Computed values

| Crystal | Symmetry | Case | Functional | Remark | Cell volume per atom [Å3/atom] | experiment |
|---|---|---|---|---|---|---|
| Ti2V2CN | C2/m | -0.5% biaxial strain in the (001) plane | PET-OMAD-S (machine-learned potential) | - | 11 | - |
| TiN | - | - | GGA-PBE | - | 10 | volume 9.51 Å³/atom (diffraction) |
| Hg5S3Se2 | R-3m | - | MACE-MPA-0 (machine-learned potential) | - | 23 | - |
| FeCoPd | I4mm | - | MACE-MPA-0 (machine-learned potential) | doubtful: it relaxed to a cell whose proportions differ from the given one's by over 8% | 13 | - |